When CsCu2BiCl6 (R-3) (-1% uniaxial strain along [0001]) is calculated with DFT (PBEsol), the softest optical mode frequency at q = 0 (negative if unstable) is 23.19 1/cm, the mean high-frequency relative permittivity is 3.662, the isotropically averaged refractive index n(λ → ∞) is 1.914 and the n_e − n_o is -0.370. When Y3Fe2Zn (P4/mmm) is calculated with DFT-LDA, the N(E) within ~0.2 eV of E_F is 1.335 states/eV per atom, the DOS spin polarization near E_F is -45.65 % and the max. atomic spin moment m_s is 2.097 μB. We ran r2SCAN+D4 on ordered CaS0.25Se0.75 (Cmmm) (under biaxial strain of -3.6% in the (001) plane) and found that its mean high-frequency relative permittivity is 5.096 and its isotropically averaged refractive index n(λ → ∞) is 2.257. When MnS2 (P-3m1) is calculated with rVV10 (remark: without LO-TO splitting), the maximum zone-center phonon frequency (no LO-TO splitting) is 340 1/cm. Experiment gives MnS2 (pyrite, Pa-3) a highest zone-centre phonon of 480 cm⁻¹ (powder, Raman scattering in diamond anvil cell). When Nb2PtS4Se2 (P3m1) is calculated with HSE06+D3(BJ), the bulk modulus B is 57 GPa. When BaTiV2O8 (C2/m) is calculated with HSE06 hybrid DFT, the volume per atom is 15.5 Å³/atom. We ran HSE06 hybrid DFT on half-Heusler MgPtSb (F-43m) and found that its N(E) within ~0.2 eV of E_F is 0.350 states/eV per atom and its Fermi velocity averaged over the Fermi surface is 9.530 10⁵ m/s. When Mg4S2SeTe (Amm2) is calculated with DFT (PBEsol), the theoretical bandgap energy is 1.58 eV.